SiP (silicon monophosphide) (C2/m, No. 12), -1.5% axial strain in the [010] direction; HSE06+D3(BJ); V/N 19.0 A^3/atom; vs experiment: unstrained SiP (Cmc21): volume = 20.64 Å³/atom (293 K, diffraction)
half-Heusler VRuSb (F-43m); GW (G0W0 from PBEsol); computed electronic band gap 0.54 eV